First-principles data

Within DFT-PBEsol, ZrCu5Sb in P4/mmm (remark: without LO-TO splitting) is found to have a highest phonon wavenumber at q = 0 (without LO–TO splitting) of 227 cm-1.
ordered MoSSe0.5Te0.5 in Cm (ε_biax = +1% in the (100) plane) was studied in PET-OMAD-S+D3(BJ) (machine-learned potential) (remark: without LO-TO splitting), where its highest phonon wavenumber at q = 0 (without LO–TO splitting) equals 425 cm-1.
Within PET-OMat-S (machine-learned potential), Sn2CP4 in Aea2 (remark: without LO-TO splitting) is found to have a highest phonon wavenumber at q = 0 (without LO–TO splitting) of 1283 cm-1.
Within PET-OMat-S (machine-learned potential), ordered Ba0.5Sr0.5CoGaSn2 in Amm2 (remark: without LO-TO splitting) is found to have a highest phonon wavenumber at q = 0 (without LO–TO splitting) of 246 cm-1.
Within EAM (force field), Fe2Pd4CuPt in Cmmm (at 12 GPa) (remark: without LO-TO splitting) is found to have a highest phonon wavenumber at q = 0 (without LO–TO splitting) of 273 cm-1.
NaLiTe in P-62m was studied in MACE-MPA-0 (machine-learned potential) (remark: without LO-TO splitting), where its highest phonon wavenumber at q = 0 (without LO–TO splitting) equals 313 cm-1.
Sc2S3 (scandium(III) sulfide) in R-3 was studied in r²SCAN+D3(BJ) (remark: without LO-TO splitting), where its highest phonon wavenumber at q = 0 (without LO–TO splitting) equals 361 cm-1.
PbIn4P4Se in R3m (fixed CdIn4P4Se cell) was studied in DFT-r2SCAN (remark: without LO-TO splitting), where its highest phonon wavenumber at q = 0 (without LO–TO splitting) equals 340 cm-1.
In the lab, unstrained CdO (rocksalt, Fm-3m) shows a highest zone-centre phonon of 262 cm⁻¹ (infrared measurements). wurtzite CdO in P63mc (+4.5% biaxial strain in the (10-10) plane) was studied in vdW-DF3-opt2 (remark: without LO-TO splitting), where its highest phonon wavenumber at q = 0 (without LO–TO splitting) equals 429 cm-1.
Within DFT-HSE06, K4Na2PBi in P-6m2 (remark: without LO-TO splitting) is found to have a highest phonon wavenumber at q = 0 (without LO–TO splitting) of 172 cm-1.
Within rVV10, Bi2As2STe5 in R3m (remark: without LO-TO splitting) is found to have a highest phonon wavenumber at q = 0 (without LO–TO splitting) of 203 cm-1.
NaLiMgTe2 in P3m1 was studied in DFT-PBEsol (remark: without LO-TO splitting), where its highest phonon wavenumber at q = 0 (without LO–TO splitting) equals 319 cm-1.
Within vdW-DF, KCdP in P63/mmc (remark: without LO-TO splitting) is found to have a highest phonon wavenumber at q = 0 (without LO–TO splitting) of 246 cm-1.
Within DFT-PBEsol, ordered InP0.8Sb0.2 in I-4m2 (ε_biax = -1% in the (001) plane) (remark: without LO-TO splitting) is found to have a highest phonon wavenumber at q = 0 (without LO–TO splitting) of 320 cm-1.
Within PET-MAD-S 1.6+D3(BJ) (machine-learned potential), RaAl2Br6 in R3 (remark: without LO-TO splitting) is found to have a highest phonon wavenumber at q = 0 (without LO–TO splitting) of 444 cm-1.
WCu5Al4 in P4/mmm was studied in SevenNet-l3i5 (machine-learned potential) (remark: doubtful: it relaxed to a cell whose proportions differ from the given one's by over 8%; without LO-TO splitting), where its highest phonon wavenumber at q = 0 (without LO–TO splitting) equals 242 cm-1.